First-principles data

[r2SCAN+rVV10] KBa2GdTe4 (potassium barium gadolinium telluride) (I-4m2): net moment = 0.00 μB/atom
[r2SCAN+rVV10] TcAs (Pnma): energy of formation = -0.26 eV/atom
[r2SCAN+U] Fe3VO7 (iron vanadium oxide) (R3m): net moment = 0.00 μB/atom
[r2SCAN] VCuSi2 (vanadium copper silicide) (P4/nmm): energy of formation = -0.32 eV/atom
[G0W0 from r2SCAN] CdSb2O6 (P-31m): theoretical excess of the least direct gap over the band gap by G0W0, before the exciton = 0.30 eV
[r2SCAN] PdSbSe (P2_13): volume = 21.7 Å³/atom; vs observed: volume 21.08 Å³/atom (diffraction)
[r2SCAN] KSbB2O6 (R-3c): volume = 12.6 Å³/atom; vs observed: KSbB2O6 (Cc): volume 12.15 Å³/atom (293 K, diffraction)
[r2SCAN+rVV10] TlI-type SnS: density = 5.25 g/cm³, energy above competing phases = 23 meV/atom, cohesive energy = 3.77 eV/atom; vs observed: SnS (Pnma): cohesive energy 682 kJ/mol, or 3.53 eV per atom (heats of formation); SnS (herzenbergite, Pnma): density 5.22 g/cm³
[r2SCAN+rVV10] Sn2TaO2F5 (P-1), no spin: density = 5.20 g/cm³, cohesive energy = 5.27 eV/atom
[HSE06] SrLaTcN4 (strontium lanthanum technetium nitride) (P2_1/c): theoretical least direct gap = 2.66 eV
[r2SCAN+U] Lu2Mn2O5 (lutetium manganese oxide) (Cmcm): energy above competing phases = 78 meV/atom
[HSE06] TmLuO3 (thulium lutetium oxide) (R-3) (remark: 4f levels left out): theoretical band gap = 5.95 eV